Formula & Space group & Method & V/N [Å³/atom] & experiment \\
\hline
orthorhombic lithium metagermanate (Li2GeO3) & Cmc2_1 & r²SCAN & 10.6 & volume = 10.66 Å³/atom (diffraction) \\
Ca5Te4S & R-3m & r2SCAN+rVV10 & 30.0 & - \\
Sm2O3 & Ia-3 & PBEsol & 16.1 & volume = 16.25 Å³/atom (diffraction) \\
CaMgCo2Si2 & P4/nmm & r2SCAN+rVV10 & 16.7 & - \\